Simulation summary

an optimally tuned hybrid with spin-orbit coupling run on Cs₄Br₉Cl₃ (Pm, #6) finished: computed E_gap = 4.82 eV
r²SCAN+rVV10 run on NaCl3 (R-3m) finished: computed E_gap = 2.34 eV
G0W0 with spin-orbit coupling run on AgGaI₄ (I4̄, #82) finished: computed E_gap = 3.75 eV
r²SCAN+rVV10 run on Ca₂CdP₂ (Cmc2₁, #36) finished: computed E_gap = 1.57 eV; vs measured: optical gap = 1.98 eV (at an unstated temperature, by optical measurements)
HSE06 run on Y₂Se₃Br (Cmcm, #63) finished: computed E_gap = 0.00 eV
an optimally tuned hybrid with spin-orbit coupling run on BaPb3Cl8 (Pm-3m) finished: computed E_gap = 4.81 eV
r2SCAN run on Sc₄Se₄S (P1̄, #2) finished: computed E_gap = 0.00 eV
HSE06+D3 run on silver(I) nitrite (AgNO₂) (Imm2, #44) finished: computed E_gap = 3.17 eV